DFT results

GGA-PBEsol predicts that Mn1 Ni4 Pt1 (Cmmm) (remark: without LO-TO splitting) has a top optical phonon of 269 cm-1.
rVV10 predicts that Ga5PBi2Sb2 (R3m) has a density of states within about 0.2 eV of the Fermi level of 0.098 states/eV per atom.
HSE gives ordered In0.625Al0.375As (R3m) a calculated smallest direct gap of 0.937 eV.
r²SCAN+rVV10 gives ordered In0.75Al0.25N (P-43m) (+1% (001) biaxial strain) an energy relative to the unstrained cell of 1.403 meV/atom and a mean in-plane stress, positive in tension of 1.627 GPa.
PBEsol+DMFT predicts that Al3 Ir1 Ni2 Y3 (P-62m) has a largest lasting moment of a d shell in the paramagnet of 0.026 μB, a largest instantaneous moment of a d shell of 0.998 μB and a mass enhancement of the quasiparticles of 1.050.
LDA predicts that Cu1 Ni2 Pd1 Sc4 (R-3m) (under +4.5% shear between [0001] and [1-100]) has a density of states within about 0.2 eV of the Fermi level of 0.700 states/eV per atom.
PET-MAD-S 1.6 (machine-learned potential) predicts that As1 In7 P6 (R3m) (remark: without LO-TO splitting) has a top optical phonon of 332 cm-1.
PET-OMat-S (machine-learned potential) gives Ga1 Sc2 Zr1 (Pmmm) a bulk modulus of 67 GPa.
r²SCAN gives Nb1 O4 V1 (Cmm2) a largest spin moment on one atom of 1.563 μB.
r²SCAN+rVV10 gives La1 O9 Ru3 Sr2 (P-3m1) (remark: doubtful: it includes the strain energy of another functional's geometry) an energy of formation of -2.2 eV/atom.
GGA-PBEsol predicts that ordered CdSe0.25Te0.75 (P-4m2) (remark: without LO-TO splitting) has a top optical phonon of 169 cm-1.
r²SCAN gives ZrV4Hf (F-43m) (remark: without LO-TO splitting) a top optical phonon of 231 cm-1.
GGA-PBEsol gives In2 Zn1 Zr1 (P4/mmm) a volume of 19 Å³/atom.
r²SCAN predicts that ordered Sc0.25In0.25Ga0.5N (Cm) has a volume of 11 Å³/atom.
SCAN+rVV10 gives NiRe2O8 (nickel perrhenate) (P-3m1) a hole mass (harmonic mean over directions) of 3.337 m_e and a largest spin moment on one atom of 1.702 μB.
SevenNet-0 (machine-learned potential) gives I6 In2 Na1 Y1 (R3) a volume of 45 Å³/atom.
SevenNet-0 (machine-learned potential) predicts that Nb1 Ru3 (Pmm2) has an energy relative to the P63/mmc structure of 80.76 meV/atom.
PBEsol on HSE06 bands+SOC gives Mg2SSe (P-4m2) (remark: doubtful) an electron mobility at 300 K (mean over directions) of 239.0 cm²/(V s), an electron mobility at 300 K (in the basal plane) of 236.8 cm²/(V s), an electron mobility at 300 K (along c) of 243.6 cm²/(V s), an electron mobility at 300 K (along the stress) of 243.6 cm²/(V s), an electron mobility at 300 K (across the stress, on average) of 236.8 cm²/(V s) and a hole mobility at 300 K (mean over directions) of 14.50 cm²/(V s).
GGA-PBEsol gives P4 Pt4 Zr3 (I-42m) a mean electron mass of 0.22 m_e.
r²SCAN gives orthorhombic lanthanum indate (Pnma) a volume of 14 Å³/atom. Measurements on LaInO3 (Pnma) find a volume of 13.97 Å³/atom (295 K, diffraction).
PBEsol+D3 predicts that Mg2Cd2HgTe5 (Imm2) (+1.6% biaxial strain in the (100) plane) has a calculated smallest direct gap of 0.782 eV.
SevenNet-0 (machine-learned potential) predicts that I6 La1 Rb1 Tl2 (R3) has a bulk modulus of 7 GPa.
r²SCAN gives ordered BeSnP1.5As0.5 (C2) a hole mass (harmonic mean over directions) of 0.230 m_e.
optPBE-vdW predicts that Ag2 S2 Se2 Si1 Zn1 (C2) has a volume of 23 Å³/atom.
r²SCAN gives Ga6 Mg1 Sc1 (P4/mmm) a density of states within about 0.2 eV of the Fermi level of 0.428 states/eV per atom.
r²SCAN predicts that C1 Ge3 Si2 (I-4m2) (+1% (001) biaxial strain) has a lattice constant a of 3.734 Å, a lattice constant c of 15.71 Å, a density of 4.339 g/cm³, a mean distance to the nearest neighbour of 2.250 Å, a shortest distance from C to its first shell of neighbours of 2.151 Å and a longest distance from C to its first shell of neighbours of 2.151 Å.
GGA-PBEsol predicts that In3Ga2Al2As7 (R3m) (remark: without LO-TO splitting) has a top optical phonon of 367 cm-1.
r²SCAN predicts that ordered AuIn0.2Al0.8 (P4/mmm) has a density of states within about 0.2 eV of the Fermi level of 0.297 states/eV per atom.
PET-OMat-S (machine-learned potential) gives Ca1 P4 Pd2 (I4/mmm) (remark: without LO-TO splitting) a top optical phonon of 490 cm-1.
GGA-PBEsol gives Th2N2Se (P-3m1) a volume of 20 Å³/atom.
LDA predicts that Ca1 Pt2 Y1 (P4/mmm) (uniaxial strain ∥ [001]: +0.75%) (remark: without LO-TO splitting) has a top optical phonon of 247 cm-1.
r²SCAN gives Au2 Cu3 Sn1 (C2/m) (-1% (010) biaxial strain) a longest distance from Au to its first shell of neighbours of 3.131 Å.